Computed values

formula & space group & case & theory & remark & result & expt. \\
\hline
V2Mo2SSe7 & P3m1, #156 & constrained to the Nb2Mo2SSe7 lattice & rev-vdW-DF2 & - & total magnetic moment per atom 0.14 μB per atom & - \\
Li5NbO5 & C2/m, #12 & - & PBEsol & - & mass density 3.261 g cm⁻³; mean NN distance 1.958 Å; a 9.645 Å; lattice constant b 4.006 Å; c 5.777 Å; β (conventional cell) 108.7 deg & - \\
TiWMoC2 & R3m, #160 & - & PET-OMat-S (machine-learned potential) & - & GH 117.4 GPa; aggregate Young's modulus Y (VRH) 301.3 GPa; elastic modulus C11 400.1 GPa; elastic modulus C12 101.7 GPa; elastic modulus C13 176.7 GPa; elastic modulus C33 384.7 GPa & - \\
Li2SiO3 & Cmc21, #36 & (001)-plane biaxial strain: -3.6%, cell clamped out of plane & r2SCAN & - & electron effective mass 0.57 m0 & - \\
kesterite Cu2ZnSnO4 & - & - & MACE-MPA-0 (machine-learned potential) & - & GH 15.82 GPa; aggregate Young's modulus Y (VRH) 45.17 GPa; elastic modulus C11 111.2 GPa; elastic modulus C12 98.78 GPa; elastic modulus C13 97.48 GPa; elastic modulus C33 129.7 GPa & - \\
ZrCo4Al8 & I4/mmm & - & PBEsol & - & DOS near EF (about ±0.4 eV) 0.654 states/eV per atom & - \\
NbAs & I41md, #109 & - & SevenNet-0 (machine-learned potential) & - & V/N 18.0 A^3/atom & volume 17.39 Å³/atom (diffraction) \\
Se & P3121, #152 & +3% equibiaxial strain in (0001) & PET-OMat-S+D3(BJ) (machine-learned potential) & - & V/N 26.4 A^3/atom & unstrained Se (P3221): volume 27.10 Å³/atom (diffraction) \\
cristobalite-type BPO4 & I-4, #82 & - & PBE & doubtful & harmonic average of the effective mass of holes over crystal directions 3.846 m0 & - \\
Ga2AlAs3 & Imm2, #44 & -1% equibiaxial strain in (001) & LDA & - & V/N 22.0 A^3/atom & - \\
AlGaP2 & P4/mmm, #123 & - & PBE+D3 & - & formation energy -0.23 eV per atom & - \\
Sr6CN2Te & P4/mmm, #123 & - & SevenNet-0 (machine-learned potential) & - & formation energy -0.37 eV per atom & - \\